Calculated properties

NiSi [P6₃/mmc, No. 194], optimized from the NiAs prototype by GFN1-xTB (tight binding) => volume 14.2 Å^3/atom [experiment: NiSi (Pnma): volume 12.09 Å³/atom (diffraction)]
YTiO₃ [Pm3̄m, No. 221] by CHGNet 0.3.0 (machine-learned potential) => volume 11.8 Å^3/atom [experiment: YTiO3 (Pnma): volume 11.55 Å³/atom (293 K, diffraction)]
HfZrPdPtSi₂ [Pmc2₁, No. 26], (010) in-plane biaxial strain of +1.6% by PBEsol => volume 16.2 Å^3/atom
TaMoS₃Se [P3m1, No. 156], (0001) in-plane biaxial strain of +0.5% by rev-vdW-DF2 => volume 19.4 Å^3/atom
Fe₂PtNi [P4/mmm, No. 123] by RPBE => volume 13.1 Å^3/atom
delta-TaN [Fm-3m] by PBEsol => volume 10.5 Å^3/atom [experiment: TaN (P6/mmm): volume 11.31 Å³/atom (diffraction)]
Co2HfSi2 [I4/mmm], +1.2% biaxial strain in the (001) plane by PBEsol => volume 13.1 Å^3/atom
ordered Ga₁.₅In₀.₅O₃ [Cm, No. 8], at p = 2.5 GPa by WC => volume 11.4 Å^3/atom
Ba₂BiTaO₆ [P4/mmm, No. 123], at p = 3 GPa by PBE => volume 15.9 Å^3/atom
ordered In₀.₂Ga₀.₂Al₀.₆P [Imm2, No. 44], (010) in-plane biaxial strain of -2.4% by PET-OMat-S (machine-learned potential) => volume 21.2 Å^3/atom
CoAg [P6̄m2, No. 187] by PBE => volume 14.6 Å^3/atom
ordered SnS₀.₅Se₀.₅ [Amm2, No. 38] by rev-vdW-DF2 => volume 25.6 Å^3/atom